Computed values

orthorhombic SiS2 by PBE0 -> E_f -0.8 eV atom⁻¹ [experiment: formation enthalpy = -250 kJ/mol (298 K, thermochemical tables)]